First-principles data

Calculations on Ni16P32S (space group R3) (no spin) with DFT-r2SCAN yield a volume of 13.6 Å³/atom. Calculations on HgZnS2 (space group I-42d) with DD-r2SCANH with spin-orbit coupling yield a calculated band gap of 1.81 eV. Calculations on Ba4Bi2O (space group I4mm) with DFT-r2SCAN yield a density of 6.16 g/cm³, an energy above competing phases of -62 meV/atom and a cohesive energy of 3.93 eV/atom. With DFT (LDA), we obtain for the (001) face of Sc3Ag4Al4 (space group Immm) a work function of 3.97 eV. With DFT-r2SCAN, we obtain for the (21-30) face of ErCu4Be (space group P-6m2) a surface energy of 1.69 J/m2. Calculations on Y3AsTe2 (space group I4/mmm) with DFT-r2SCAN yield a volume of 27.9 Å³/atom. Calculations on oxygen at an interstitial site in Pd5Al2Si (space group Pbam) with DFT (LDA) yield a binding energy of one added O atom of 1.48 eV, a volume that one added O atom takes up of 9.9 Å³ and a change of the cell's net moment with one O atom added of 0.00 μB. Calculations on BiZnO3 (space group R3) with DD-RSH-CAM with spin-orbit coupling yield a calculated excess of the least direct gap over the band gap by DD-RSH-CAM of 0.85 eV. With DFT-r2SCAN, we obtain for Ag as a dilute alloying solute in TaRu3 (space group Pm-3m) a heat of solution of Ag of 0.88 eV, a heat of solution of Ag at saturation of 0.88 eV and a change of volume by one atom of Ag of 2.5 Å³. Calculations on Mg2ZnTe3 (space group Cc) with the study of doping limits (r2SCAN, against HSE06's band edges) yield a n-type doping limit below the conduction-band bottom of 0.36 eV, a p-type doping limit above the valence-band top of 0.02 eV and a higher doping limit of 0.36 eV. Calculations on Sc4As3S (space group R-3m) with r2SCAN+rVV10 yield a volume of 19.6 Å³/atom. With DFT-HSE06, we obtain for YMoB4 (space group Pbam) a volume of 10.5 Å³/atom. Experiment gives YMoB4 (Pbam) a volume of 10.51 Å³/atom (diffraction).